Simulation summary

Within r2SCAN+rVV10, MgGe2B12 in Pnma is found to have a ΔH_f of -0.09 eV atom⁻¹. NbN (niobium nitride) in P6̄2m, #189 was studied in r²SCAN, where its ΔH_f equals -1.34 eV atom⁻¹. In experiments on NbN (phase not stated), the formation enthalpy is -237.7 kJ/mol (298 K). BiMgO₃ (bismuth magnesium oxide) in R3, #146 was studied in r²SCAN, where its ΔH_f equals -1.78 eV atom⁻¹. Within r²SCAN, LiCuF₄ (lithium copper fluoride) in P2₁/c, #14 is found to have a ΔH_f of -2.19 eV atom⁻¹. ordered Cs₂ZnSn₀.₅Ge₀.₅Te₄ in Cc, #9 was studied in r2SCAN+rVV10, where its ΔH_f equals -0.78 eV atom⁻¹. Si3C in P-4m2 was studied in r2SCAN+rVV10, where its ΔH_f equals 0.25 eV atom⁻¹. CsLu₄Ga₃Sn₂O₁₅ in P3, #143 was studied in r2SCANh, where its ΔH_f equals -2.68 eV atom⁻¹. Within HSE06+D3, AuSiAs in R3m, #160 is found to have a ΔH_f of -0.02 eV atom⁻¹. C15 TiFe₂ was studied in r²SCAN, where its ΔH_f equals -0.22 eV atom⁻¹. Measurements on TiFe2 (P63/mmc) find a formation enthalpy of -81.6 kJ/mol (298 K, solution calorimetry in liquid Al). Within HSE, Na3BSe3 in P63/m is found to have a ΔH_f of -0.87 eV atom⁻¹. CsTbO₂ (cesium terbium oxide) in P6₃/mmc, #194 was studied in r2SCAN+rVV10, where its ΔH_f equals -2.98 eV atom⁻¹. ScZr₇Ru intermetallic in R3, #146 was studied in r²SCAN, where its ΔH_f equals -0.13 eV atom⁻¹. Within HSE, PbHf₃O₈ (lead hafnium oxide) in Immm, #71 is found to have a ΔH_f of -2.87 eV atom⁻¹. Within r²SCAN, TiMn₃As₄ (titanium manganese arsenide) in P6₃/mmc, #194 is found to have a ΔH_f of -0.57 eV atom⁻¹. TlSbTe₂ in R3̄m, #166 was studied in rev-vdW-DF2, where its ΔH_f equals -0.21 eV atom⁻¹. LaScO₃ (lanthanum scandium oxide) in Imma, #74 was studied in r²SCAN, where its ΔH_f equals -3.82 eV atom⁻¹. BeB₇P₈ in F4̄3m, #216 was studied in r²SCAN, where its ΔH_f equals -0.39 eV atom⁻¹. Within r2SCAN+U, α-Fe2O3 in R-3c is found to have a ΔH_f of -1.70 eV atom⁻¹. In the lab, it shows a formation enthalpy of -824.4 kJ/mol, or -1.709 eV/atom (hematite, 298 K). Within r²SCAN, Y₂W₃O₁₂ (yttrium tungsten oxide) in P1̄, #2 is found to have a ΔH_f of -2.85 eV atom⁻¹. As measured, Y2W3O12 (Pbcn) has a formation enthalpy of -4740 kJ/mol. Within r²SCAN, Zr2Nb7Cd9 in P4/mmm is found to have a ΔH_f of 0.01 eV atom⁻¹. Within r2SCAN+rVV10, Be₆Al₄Si₈C₁₁N₄ in P3m1, #156 is found to have a ΔH_f of -0.60 eV atom⁻¹. RbGe3As3 in Pnma was studied in r²SCAN, where its ΔH_f equals -0.25 eV atom⁻¹. Within HSE06+D3, ZrSnO₃ (zirconium tin oxide) in R3̄, #148 is found to have a ΔH_f of -2.54 eV atom⁻¹. Within r²SCAN, Al₂WCN₂ in R3m, #160 is found to have a ΔH_f of -0.69 eV atom⁻¹. Within r²SCAN, ZnGa2GeP4 in I-42m is found to have a ΔH_f of -0.41 eV atom⁻¹. Within GGA-PBEsol, CaMg intermetallic in Pm3̄m, #221 is found to have a ΔH_f of -0.09 eV atom⁻¹. Within vdW-DF3-opt2, Li₂InI₃ (lithium indium iodide) in Cmcm, #63 is found to have a ΔH_f of -0.97 eV atom⁻¹. Within r2SCAN+D4, TiTaBi2 in P4mm is found to have a ΔH_f of -0.09 eV atom⁻¹. Within r²SCAN, Mg₃Zr₈N₁₁ (magnesium zirconium nitride) in R3̄m, #166 is found to have a ΔH_f of -1.75 eV atom⁻¹. Within r²SCAN, HfBe₂ intermetallic in P6₃/mmc, #194 is found to have a ΔH_f of -0.20 eV atom⁻¹. BaTiF₆ (barium titanium fluoride) in R3̄m, #166 was studied in r2SCAN+rVV10, where its ΔH_f equals -4.01 eV atom⁻¹. Pt2Ag5H4 in I4/mmm was studied in r2SCAN+D4, where its ΔH_f equals 0.10 eV atom⁻¹.